First-principles data

ordered Zr0.5Ti0.5Br2 [Pmn21, #31]; r2SCAN+D3; average volume per atom 24.7 Å³/atom
Cs2Pt3Se4 [R-3m]; HSEsol; computed direct band gap 2.52 eV; theoretical density 7.03 g cm⁻³; ΔE vs. competing phases -34 meV per atom
CrLi3Cl6 [C2/m, #12]; r2SCAN+rVV10 (remark: the magnetic order is undecided); highest magnetic moment on any atom 2.70 Bohr magnetons; saturation magnetisation μ_0M_s 0.00 T; energy change from FM to the most stable non-FM ordering 0.0 meV per magnetic atom
ZrMnKF7 [Cmcm, #63]; DFT (PBE); highest magnetic moment on any atom 4.22 Bohr magnetons; saturation magnetisation μ_0M_s 0.00 T; energy change from FM to the most stable non-FM ordering -1 meV per magnetic atom
MnF2 [P21/c, #14]; r2SCAN+U; average volume per atom 12.2 Å³/atom [measured: MnF2 (P42/mnm): volume = 13.11 Å³/atom (diffraction)]
RhMnO3 [C2, #5]; r2SCAN+U (remark: the magnetic order is undecided); net spin moment 0.80 Bohr magnetons per atom
thortveitite-type V2Mn2O7; DFT (PBE); highest magnetic moment on any atom 3.81 Bohr magnetons; saturation magnetisation μ_0M_s 0.00 T; energy change from FM to the most stable non-FM ordering -19 meV per magnetic atom [measured: V2Mn2O7 (alpha, triclinic, P-1): ordered moment = 5.19 μB (single crystal, for Mn, 4 K, single-crystal neutron diffraction refinement)]
ordered Cs0.75Li0.25Au [Pmmn, #59]; r2SCAN meta-GGA; ΔE_f -0.30 eV atom⁻¹
BiCaK [P4/nmm, #129]; G₀W₀@r2SCAN, before the exciton; computed G₀W₀ quasiparticle gap (excitonic effects neglected) 1.92 eV
CaO6H11Cl [C2, #5]; the learned potential PET-MAD, at its own relaxed structure and not DFT's; volume after relaxation with a machine learning potential 8.11 Å³/atom; MLIP formation energy (MLIP-relaxed structures) -1.290 eV atom⁻¹; energy relative to competing phases from a machine-learning potential at its own optimized geometries 32 meV per atom
AgCs3S2 [R-3c, #167]; r2SCAN+rVV10; lowest Γ-point optical vibrational wavenumber 40 cm-1; ω_max(Γ) with LO–TO splitting 361 cm-1
Fe2Rb2O5 [I213, #199]; r2SCAN+U; highest magnetic moment on any atom 2.91 Bohr magnetons; saturation magnetisation μ_0M_s 0.00 T; energy change from FM to the most stable non-FM ordering -49 meV per magnetic atom
NaLaMn2Si2 [P4mm]; r2SCAN meta-GGA; ΔE_f -0.39 eV atom⁻¹
AlBe3NbTi [P63mc, #186]; r2SCAN meta-GGA; average volume per atom 12.4 Å³/atom
CrKRb2F6 [Fm-3m, #225]; r2SCAN+U; highest magnetic moment on any atom 2.41 Bohr magnetons; saturation magnetisation μ_0M_s 0.20 T; energy change from FM to the most stable non-FM ordering 0.0 meV per magnetic atom
MnOCl [P21/m, #11]; r2SCAN+U; average volume per atom 17.4 Å³/atom
LiSrAlF6 [P-31c]; r2SCAN+rVV10; net spin moment 0.00 Bohr magnetons per atom
Cu3SiSe4 [I-42m]; DFT (PBE); theoretical density 5.25 g cm⁻³; cohesive energy per atom 3.49 eV atom⁻¹; density of states at the Fermi energy 0.71 per eV per atom
2H-LaBr2 [P63/mmc, #194]; r2SCAN+rVV10; bulk elastic modulus 21 GPa
Zn5ClO31N9 [P1, #1]; r2SCAN+rVV10; bulk elastic modulus 14 GPa
SnSr2Te3 [I4/mmm, #139]; r2SCAN+rVV10; ΔE_f -1.42 eV atom⁻¹
TiNF [P4/nmm]; r2SCAN+rVV10; shear modulus 47 GPa; Young's modulus (Y) 116 GPa
LuLaO3 [R-3, #148]; r2SCANh; net spin moment 0.00 Bohr magnetons per atom
FeLiF4 [P-421m, #113]; r2SCAN+U; computed direct band gap 3.89 eV
Ru6SrBAs3 [P-6m2, #187]; DFT (PBE); average volume per atom 15.1 Å³/atom
GaAuCd2O4 [P-3m1, #164]; DFT (PBE); ΔE_f -0.90 eV atom⁻¹
Li2HfS3 [P-3m1]; r2SCAN+rVV10; ΔE_f -1.55 eV atom⁻¹
AlNaK2F6 [Fm-3m, #225]; r2SCAN0; average volume per atom 13.0 Å³/atom [measured: volume = 13.36 Å³/atom (diffraction)]
MoNaRb2F6 [Fm-3m, #225]; HSE06 hybrid DFT; computed direct band gap 4.59 eV
Be2PbGe2O7 [Pmn21, #31]; r2SCAN meta-GGA; net spin moment 0.00 Bohr magnetons per atom
MgNi2O5B [P2/m, #10]; r2SCAN meta-GGA; theoretical density 4.73 g cm⁻³; cohesive energy per atom 5.46 eV atom⁻¹; density of states at the Fermi energy 0.138 per eV per atom
Li2MnAgP2 [P4/nmm]; r2SCAN meta-GGA; net spin moment 0.00 Bohr magnetons per atom